Benchmark for Ba2PdO2F2 (I4/mmm)

Lattice constant a
- calculated, r²SCAN: 4.158 Å
- lab: 4.14 Å (powder X-ray diffraction)
- lab: 4.14 Å (diffraction)

Volume
- calculated, SevenNet-l3i5 (machine-learned potential): 18.08 Å³/atom
- calculated, PBE: 17.77 Å³/atom
- calculated, r²SCAN: 17.32 Å³/atom
- calculated, PBEsol: 17.01 Å³/atom
- lab: 17.19 Å³/atom (diffraction)

Lattice constant c
- calculated, r²SCAN: 14.02 Å
- lab: 14.046 Å (powder X-ray diffraction)
- lab: 14.046 Å (diffraction)